Computed values

Q: What does HSE06 give for CsRbLi₄BiSb (Pmm2, #25) (under an applied pressure of 2 GPa) (remark: without LO-TO splitting)?
A: The highest zone-center phonon frequency is 417 cm-1.

Task: estimate the PET-OMAD-S (machine-learned potential) result for TiTaSi (P4/nmm, #129) (remark: without LO-TO splitting).
Answer: highest zone-center phonon frequency 381 cm-1

Task: estimate the AM05 result for CsMgAgS₂ (Cmme, #67) (remark: without LO-TO splitting).
Answer: highest zone-center phonon frequency 386 cm-1

Q: What does r2SCAN give for Ta₃Al₅ (Cmmm, #65) (remark: without LO-TO splitting)?
A: The highest zone-center phonon frequency is 352 cm-1.

Task: estimate the r2SCAN+D3(BJ)-ATM result for zircon-type yttrium orthovanadate (remark: without LO-TO splitting).
Answer: highest zone-center phonon frequency 919 cm-1
Experimentally, it has a highest zone-centre phonon of 891 cm⁻¹ (powder, FT-Raman).

Q: What does PBEsol give for zinc silicate-II (under an applied pressure of 9 GPa) (remark: without LO-TO splitting)?
A: The highest zone-center phonon frequency is 953 cm-1.

Task: estimate the PET-OMat-S (machine-learned potential) result for ScHfZr₃ (Cm, #8) ((001) biaxial strain, ε = +1.6%) (remark: without LO-TO splitting).
Answer: highest zone-center phonon frequency 179 cm-1

Task: estimate the PBEsol result for Ag₂ZnGa₂ (P-3m1, #164) (remark: without LO-TO splitting).
Answer: highest zone-center phonon frequency 216 cm-1

Task: estimate the rVV10 result for SrIn₂I₄ (C2/m, #12) ((010) biaxial strain, ε = -0.8%) (remark: without LO-TO splitting).
Answer: highest zone-center phonon frequency 132 cm-1

Q: What does HSE12s give for scheelite-type LuVO4 (I41/a) (remark: without LO-TO splitting)?
A: The highest zone-center phonon frequency is 902 cm-1.
Experiment gives it a highest zone-centre phonon of 830 cm⁻¹ (Raman).

Task: estimate the HSE06 result for CaLaIrGa (Amm2, #38) (remark: without LO-TO splitting).
Answer: highest zone-center phonon frequency 199 cm-1

Q: What does PBEsol give for LiCd2GaTe4 (I-42m) (remark: without LO-TO splitting)?
A: The highest zone-center phonon frequency is 309 cm-1.

Q: What does PET-OMAD-S (machine-learned potential) give for BeAg₂GeTe₃Se (P1, #1) ((001) biaxial strain, ε = +3%) (remark: without LO-TO splitting)?
A: The highest zone-center phonon frequency is 462 cm-1.

Task: estimate the HSE06 result for TiMnGa (I4mm, #107) (fixed VMnGa cell) (remark: without LO-TO splitting).
Answer: highest zone-center phonon frequency 379 cm-1

Q: What does r2SCAN give for ordered Cs₀.₂₅Rb₀.₇₅HSe (P1, #1) (-3% strain along [100], no Poisson relaxation) (remark: without LO-TO splitting)?
A: The highest zone-center phonon frequency is 2367 cm-1.

Q: What does HSE06+D3(BJ) give for ZrSeTe (P-3m1) (remark: without LO-TO splitting)?
A: The highest zone-center phonon frequency is 266 cm-1.

Q: What does PET-OMAD-S (machine-learned potential) give for CsKPdGe₂ (P-6m2, #187) ((10-10) biaxial strain, ε = -1%) (remark: without LO-TO splitting)?
A: The highest zone-center phonon frequency is 390 cm-1.

Q: What does PET-OMAD-S (machine-learned potential) give for CsNaS (P6₃/mmc, #194) (remark: without LO-TO splitting)?
A: The highest zone-center phonon frequency is 234 cm-1.

Task: estimate the r2SCAN result for L21 Zr₂TiAl (remark: doubtful; without LO-TO splitting).
Answer: highest zone-center phonon frequency 276 cm-1

Q: What does HSE06+D3(BJ) give for InHSe (P-1, #2) (remark: without LO-TO splitting)?
A: The highest zone-center phonon frequency is 4284 cm-1.

Task: estimate the PBEsol result for BaNiBiO₆ (P312, #149) (remark: without LO-TO splitting).
Answer: highest zone-center phonon frequency 588 cm-1

Q: What does r2SCAN give for HfTiNbIn (P4mm, #99) (remark: without LO-TO splitting)?
A: The highest zone-center phonon frequency is 245 cm-1.

Q: What does PET-MAD-S 1.6 (machine-learned potential) give for CaMgGe (P4/nmm) (remark: without LO-TO splitting)?
A: The highest zone-center phonon frequency is 300 cm-1.

Q: What does PET-OMat-S (machine-learned potential) give for NbAgCu₄ (F-43m, #216) (remark: without LO-TO splitting)?
A: The highest zone-center phonon frequency is 345 cm-1.

Q: What does r2SCAN give for Ba4SeTe3 (Cmmm) (remark: without LO-TO splitting)?
A: The highest zone-center phonon frequency is 121 cm-1.

Task: estimate the r2SCAN result for β-Y2Si2O7 (C2/m) (remark: without LO-TO splitting).
Answer: highest zone-center phonon frequency 1082 cm-1

Task: estimate the HISS result for Mn₂FeGa (P4/mmm, #123) (remark: doubtful: it relaxed to a cell whose proportions differ from the given one's by over 8%; without LO-TO splitting).
Answer: highest zone-center phonon frequency 242 cm-1

Task: estimate the PET-MAD-S 1.6+D3(BJ) (machine-learned potential) result for TeAsCl (P63mc) (-1.2% uniaxial strain along [1-100]) (remark: without LO-TO splitting).
Answer: highest zone-center phonon frequency 273 cm-1

Q: What does SevenNet-l3i5 (machine-learned potential) give for Nb2Ti2CN3 (Pm) (remark: without LO-TO splitting)?
A: The highest zone-center phonon frequency is 695 cm-1.

Task: estimate the rVV10 result for PoTeSe₄ (P2/m, #10) (strained +5.4% in shear between [100] and [010]) (remark: without LO-TO splitting).
Answer: highest zone-center phonon frequency 194 cm-1

Q: What does r2SCAN give for CuIn₃Sb₂Te₂ (P-4m2, #115) (remark: without LO-TO splitting)?
A: The highest zone-center phonon frequency is 184 cm-1.

Q: What does Stillinger-Weber (force field) give for Cd5SSe3Te (R3m) (remark: without LO-TO splitting)?
A: The highest zone-center phonon frequency is 351 cm-1.